Computed values

[r2SCAN meta-GGA] S₂TeTl₆ [P31m, trigonal]: electronic permittivity = 12.85
[r²SCAN+rVV10] defect chalcopyrite mercury indium selenide: volume = 29 Å³ per atom [experiment: volume 28.00 Å³/atom (diffraction)]